P₄TaV in #26 by r²SCAN, with independent particles → extinction coefficient k of the film at 365 nm 2.22, index of refraction of the film at 365 nm 3.65
CKN₃ in #1 by HSE06 → net magnetic moment μ 0.00 μB per atom
Pb5Te2 in R-3m by r2SCAN → spectral bandwidth of optical hyperbolicity 0.00 eV, chroma √(a*² + b*²) 5, L* 86, a* value -5, b* value 1, smallest principal plasma frequency ħω_p 2.10 eV
OsSi₂ in #123 by r2SCAN → shear modulus 108 GPa, Young's modulus (Y) 276 GPa
AuPt₄Sb₄SnY₅ in #82 by r2SCAN → volume 24.1 Å³ per atom
γ-Bi₂MoO₆(110) surface by r²SCAN+U → surface formation energy 0.58 J/m²
Lu₅Pt₆Ti(131) surface in #38 by r2SCAN → surface formation energy 1.29 J/m²
Bi₂O₃ in #217 by r2SCAN → formation enthalpy -1.01 eV/atom [measured: Bi2O3 (monoclinic, P21/c): formation enthalpy = -1.19 eV/atom (298 K)]
AsCu₃S₃ in #198 by r2SCAN → shear modulus 15 GPa, Young's modulus (Y) 41 GPa
CoPRuS in #31 by r2SCAN → volume 13.6 Å³ per atom
HfO₃Rb₂ in #36 by r²SCAN0 → ε(0) 5.9
AlO₅ScZn₂(202̄1) surface in #194 by r2SCAN (remark: may be polar) → surface formation energy 1.34 J/m²
Be₂RuSi in #216 by r2SCAN → formation enthalpy -0.11 eV/atom
BeS in P63mc, temperature: 300 by HSE06 → κL along the highest-κL direction (BTE, HSE06, 300 K) 132.57 W/m·K, isotopically pure mean κL at 300 K (HSE06, BTE) 132.99 W/m·K, proportion of heat-carrying phonon scattering due to 4-phonon interactions at 300 K (Peierls-Boltzmann equation, HSE06 hybrid functional) 4.6 %, cutoff MFP giving half of the total lattice thermal conductivity at 300 K by the BTE with the HSE06 hybrid functional 205.8 nm, lattice thermal conductivity along the a axis at 300 K from the Boltzmann transport equation with HSE06 132.57 W/m·K, κph,b (300 K, HSE06 BTE) 132.57 W/m·K
GaKSi₇Te₁₂ in #1 by HSE06 → computed smallest valence-to-conduction band separation at the same k-point 2.47 eV, bandgap calculated with spin–orbit coupling (SOC) 2.40 eV, calculated density 3.14 g cm⁻³, decomposition energy (negative if stable) 32 meV/atom
zinc-blende GaSb, temperature: 600, bands: hse06, carriers: electrons, doping: 19 by AMSET without the carriers' screening of phonons (r²SCAN's bands fitted to HSE06's, with spin-orbit coupling) → Fröhlich scattering fraction for electrons in the impurity-free crystal at 600 K 50 %, polar optical phonon scattering rate of electrons in the pure crystal at 600 K 7.3 per ps, n-type electrical conductivity from AMSET at a carrier density of 10¹⁹ cm⁻³ and T = 600 K 789 S/cm, AMSET-predicted Seebeck coefficient α at 600 K for 10¹⁹ cm⁻³ electron doping -285 μV K⁻¹
Rh₃SiSn₂ in #189 by r2SCAN → volume 18.3 Å³ per atom
Cu₆O₈Sn in #225 by r²SCAN+U → formation enthalpy -0.99 eV/atom
SiPS in Pbam by r2SCAN → calculated density 2.41 g cm⁻³, decomposition energy (negative if stable) 80 meV/atom, energy of cohesion 4.05 eV/atom
Co₃La₅NbO₁₃ in #4 by r²SCAN+U (remark: the magnetic order is undecided) → site magnetic moment (max.) 2.56 μB, saturation magnetisation μ_0M_s 0.00 T, magnetic energy difference ΔE = E_other − EFM (lowest-energy other order) -51 meV per magnetic atom
BiLa₂O₂(310) surface in #63 by r2SCAN → surface formation energy 0.81 J/m²
Nb2SiTe4 in P21/c by r²SCAN+rVV10 → shear modulus 28 GPa, Young's modulus (Y) 68 GPa
NbSbO4 in Pna21 by r²SCAN+rVV10 → shear modulus 50 GPa, Young's modulus (Y) 125 GPa
BAs in P63mc by HSE06 → computed Eg 1.91 eV [measured: BAs (zincblende, F-43m): band gap = 1.83 eV (single crystal, UV-Vis transmission)]
Cs₂F₆KTl(110) surface in #225 by r²SCAN+rVV10 → VBM depth below vacuum 7.38 eV
AsCdPd in #216 by r2SCAN → volume 19.8 Å³ per atom
VW(101) surface in #65 by PBEsol → WF 4.18 eV
B₄CaO₇ in #31, temperature: 300 by HSE06 → lattice part of the thermal conductivity parallel to c at 300 K (Boltzmann transport theory, HSE06 hybrid DFT) 9.90 W/m·K
Sb₂Sn(101) surface in #123 by r²SCAN+rVV10 → WF 4.28 eV
NbNiOs in #62 by r2SCAN → bulk modulus K 262 GPa
GaGeLiO₄ in #91, temperature: 300 by Boltzmann equation in r²SCAN → isotropic average of the lattice thermal conductivity tensor at 300 K (Boltzmann transport, r2SCAN meta-GGA) 13.29 W/m·K, lattice thermal conductivity along the least conductive direction at 300 K (r2SCAN) 13.1 W/m·K, lattice thermal conductivity anisotropy ratio κ_max/κ_min at 300 K (BTE, r2SCAN) 1.03, mean phonon Γ/ω at 300 K (r2SCAN BTE) 1.45 %, proportion of κL due to wave-like phonon tunnelling at 300 K (Boltzmann equation, r2SCAN) 3.90 %
PbPtSe₃ in #148 by r²SCAN+rVV10 → net magnetic moment μ 0.00 μB per atom